crystal; space group; system; method; remark; result; lab value
trigonal Hg₂B; P3̄m1, No. 164; -; r2SCAN meta-GGA; -; average volume per atom 19.0 Å3/atom; -
tetragonal MoCuAl; I4mm, No. 107; -; PET-OMAD-S (machine-learned potential); -; "Voigt–Reuss–Hill shear modulus 54.01 GPa; Hill-averaged Young's modulus 146.3 GPa; elastic stiffness constant C11 281.5 GPa; elastic stiffness constant C12 99.76 GPa; elastic stiffness constant C13 140.4 GPa; elastic stiffness constant C33 194.3 GPa"; -
HgMg2ZnSeTe3; Amm2; -; PET-MAD-S 1.6 (machine-learned potential); without LO-TO splitting; ω_max(Γ) 281 cm⁻¹; -
rhombohedral CdAlPSe; R3m, No. 160; -; DFT (PBEsol); -; bulk modulus 68 GPa; -
chalcostibite CuSbS₂; -; -; SevenNet-0+D3(BJ) (machine-learned potential); without LO-TO splitting; ω_max(Γ) 330 cm⁻¹; CuSbS2 (orthorhombic chalcostibite, Pnma): highest zone-centre phonon = 332 cm⁻¹ (film, Raman spectroscopy)
tetragonal MgZn₄SSe₄; I4̄m2, No. 119; in the unit cell of CdZn₄SSe₄; DFT-LDA; doubtful: the result may owe much to the strain of another method's geometry; calculated smallest direct gap 1.277 eV; -
tetragonal YTaO₄; I4₁/amd, No. 141; -; DFT (PBEsol); -; enthalpy of formation -3.22 eV/atom; YTaO4 (M' monoclinic, P2/c): formation enthalpy = -2067 kJ/mol (powder, 298 K, oxide melt solution calorimetry with literature oxide enthalpies)
tetragonal ZrFeNiSi₂; I4̄m2, No. 119; -; DFT (PBEsol); -; bulk modulus 194 GPa; -
tetragonal TaRu₂Si; P4/mmm, No. 123; -; PET-OMAD-S (machine-learned potential); -; frequency of the lowest Γ-point optical mode (negative values denote imaginary frequencies) 127.2 cm⁻¹; -
orthorhombic Ba₃CaSn₂Bi₂; Fmmm, No. 69; -; HSE06 hybrid DFT; doubtful: the cell and its end members may not have kept one structure; excess enthalpy over a mechanical mixture of P4/mmm Ca₂SnBi and P4/mmm Ba₂SnBi 37.52 meV atom⁻¹; -
Cd3Zn2S4Se; R3m; -0.5% uniaxial strain along [11-20]; MACE-MPA-0 (machine-learned potential); -; frequency of the lowest Γ-point optical mode (negative values denote imaginary frequencies) 24.20 cm⁻¹; -
Cd2TlPN4; Pmn21; -; DFT (PBEsol); -; enthalpy of formation 0.07 eV/atom; -
anticotunnite Li₂O; -; -; r2SCAN+D4; -; "frequency of the lowest Γ-point optical mode (negative values denote imaginary frequencies) 161.5 cm⁻¹; mean high-frequency relative permittivity 2.865; directionally averaged long-wavelength refractive index 1.692"; Li2O (Fm-3m): electronic permittivity = 2.68 (infrared reflectivity), refractive index = 1.644 (at 589.3 nm, 293 K)
rhombohedral Cu₂TeI₆; R3̄, No. 148; -; r2SCAN+D3(BJ); -; average volume per atom 35.3 Å3/atom; -
Sr2Ag3; Immm; -; DFT (PBEsol); -; average volume per atom 26.2 Å3/atom; -
monoclinic TaW₂Ti; C2/m, No. 12; -; EAM (force field); -; frequency of the lowest Γ-point optical mode (negative values denote imaginary frequencies) 84.44 cm⁻¹; -